Calculations on Ca1 Pt1 Te1 (space group I41md) with PET-OMat-S (machine-learned potential) (remark: without LO-TO splitting) yield a highest Γ-point phonon frequency of 188 cm⁻¹.
With r2SCAN+D3(BJ), we obtain for Al1 Cu1 Te2 (space group Pm) (under 2 GPa pressure) (remark: without LO-TO splitting) a highest Γ-point phonon frequency of 361 cm⁻¹.
Calculations on Al1 La1 S1 Se1 (space group Pm) ((001)-plane biaxial strain: +1.6%) with HISS (remark: without LO-TO splitting) yield a highest Γ-point phonon frequency of 340 cm⁻¹.
With r2SCAN meta-GGA, we obtain for Al2 As3 Ga1 (space group P3m1) ((10-10)-plane biaxial strain: -2%) (remark: without LO-TO splitting) a highest Γ-point phonon frequency of 392 cm⁻¹.
Calculations on Cd1 O3 Zn2 (space group Imm2) with DFT (PBEsol) (remark: without LO-TO splitting) yield a highest Γ-point phonon frequency of 528 cm⁻¹.
Calculations on orthorhombic perovskite LaYO3 ((001)-plane biaxial strain: +1.2%) with DFT (PBEsol) (remark: without LO-TO splitting) yield a highest Γ-point phonon frequency of 596 cm⁻¹.
With DFT-LDA, we obtain for ReNCl4 (space group I4) (at 2 GPa) (remark: without LO-TO splitting) a highest Γ-point phonon frequency of 979 cm⁻¹.
Calculations on Ag1 Au1 S2 (space group C2/m) with DFT-LDA (remark: without LO-TO splitting) yield a highest Γ-point phonon frequency of 320 cm⁻¹.
Calculations on ordered GeAs0.25P0.75 (space group I4mm) (under 6 GPa pressure) with r2SCAN meta-GGA (remark: without LO-TO splitting) yield a highest Γ-point phonon frequency of 352 cm⁻¹.
With DFT (PBEsol), we obtain for Br5 Cl1 In1 Li2 Rb1 (space group P1) (remark: without LO-TO splitting) a highest Γ-point phonon frequency of 288 cm⁻¹.
With DFT (PBEsol), we obtain for Al3 Pt1 Ru2 (space group P4/mmm) (remark: without LO-TO splitting) a highest Γ-point phonon frequency of 357 cm⁻¹.
Calculations on Bi2 La1 Ni1 (space group P4/nmm) (lattice fixed to that of LaPdBi2) with DFT (PBEsol) (remark: without LO-TO splitting) yield a highest Γ-point phonon frequency of 147 cm⁻¹.
With DFT (PBEsol), we obtain for Mg1 Ni1 P1 (space group P4/nmm) (remark: without LO-TO splitting) a highest Γ-point phonon frequency of 351 cm⁻¹.
Calculations on Mg1 Ni2 Pd3 (space group P-3m1) with DFT (PBEsol) (remark: without LO-TO splitting) yield a highest Γ-point phonon frequency of 318 cm⁻¹.
With r2SCAN meta-GGA, we obtain for Al3 As2 Sb1 (space group I-4m2) (under 4 GPa pressure) (remark: without LO-TO splitting) a highest Γ-point phonon frequency of 394 cm⁻¹.
Calculations on Ga1 O1 Sr3 (space group Pm-3m) with DFT-LDA (remark: without LO-TO splitting) yield a highest Γ-point phonon frequency of 275 cm⁻¹.
Calculations on Au2CrO2 (space group P-3m1) (on the lattice of Ag2CrO2) with r2SCAN meta-GGA (remark: without LO-TO splitting) yield a highest Γ-point phonon frequency of 588 cm⁻¹.
Calculations on Gd3 Na2 Rb1 S6 (space group C2/m) with r2SCAN meta-GGA (remark: without LO-TO splitting) yield a highest Γ-point phonon frequency of 277 cm⁻¹.
With PET-OMAD-S (machine-learned potential), we obtain for Al1 Cs1 Si1 (space group P-6m2) (remark: without LO-TO splitting) a highest Γ-point phonon frequency of 417 cm⁻¹.
Calculations on ordered Hf0.5Zr0.5Mo2 (space group F-43m) with r2SCAN meta-GGA (remark: without LO-TO splitting) yield a highest Γ-point phonon frequency of 327 cm⁻¹.
With BEEF-vdW, we obtain for Ga2 Ge1 Mg1 N4 (space group I-42m) (-0.5% [001] uniaxial strain) (remark: without LO-TO splitting) a highest Γ-point phonon frequency of 677 cm⁻¹.
With PET-OMAD-S (machine-learned potential), we obtain for chalcopyrite AgAlS2 ((001)-plane biaxial strain: -1.2%) (remark: without LO-TO splitting) a highest Γ-point phonon frequency of 439 cm⁻¹.
Calculations on ordered GaAs0.75Sb0.25 (space group P-4m2) with r2SCAN meta-GGA (remark: without LO-TO splitting) yield a highest Γ-point phonon frequency of 266 cm⁻¹.
With HSE06 hybrid DFT, we obtain for Ag3 O4 Sb1 (space group P-43n) (+1% [110] uniaxial strain) (remark: without LO-TO splitting) a highest Γ-point phonon frequency of 714 cm⁻¹.
With DFT (PBEsol), we obtain for Al3N2P (space group Imm2) (remark: without LO-TO splitting) a highest Γ-point phonon frequency of 652 cm⁻¹.
Calculations on Cu1 In1 Se2 (space group Pm) (under 0.5 GPa pressure) with DFT-LDA (remark: without LO-TO splitting) yield a highest Γ-point phonon frequency of 228 cm⁻¹. In the lab, Cu1 In1 Se2 (I-42d) at ambient pressure shows a highest zone-centre phonon of 212 cm⁻¹ (unpolarised far-infrared reflectivity).
Calculations on Hf1 Mg2 Zn3 (space group P4/mmm) with DFT (PBEsol) (remark: without LO-TO splitting) yield a highest Γ-point phonon frequency of 238 cm⁻¹.
Calculations on Se1 Te2 Ti3 (space group R32) with DFT (PBEsol) (remark: without LO-TO splitting) yield a highest Γ-point phonon frequency of 294 cm⁻¹.
Calculations on L12 FeCu3 with HSE12 (remark: not the ground state; without LO-TO splitting) yield a highest Γ-point phonon frequency of 240 cm⁻¹.
Calculations on Al2 Pt1 Rh1 (space group Cmmm) (lattice fixed to that of RhNiAl2) with HSE06 hybrid DFT (remark: doubtful: it relaxed to a cell whose proportions differ from the given one's by over 8%; without LO-TO splitting) yield a highest Γ-point phonon frequency of 394 cm⁻¹.
With MACE-MPA-0 (machine-learned potential), we obtain for AuCd-type MoIr (remark: without LO-TO splitting) a highest Γ-point phonon frequency of 193 cm⁻¹.
Calculations on Br2 Hg1 I2 Li2 (space group P1) with HSE03+SOC (remark: without LO-TO splitting) yield a highest Γ-point phonon frequency of 331 cm⁻¹.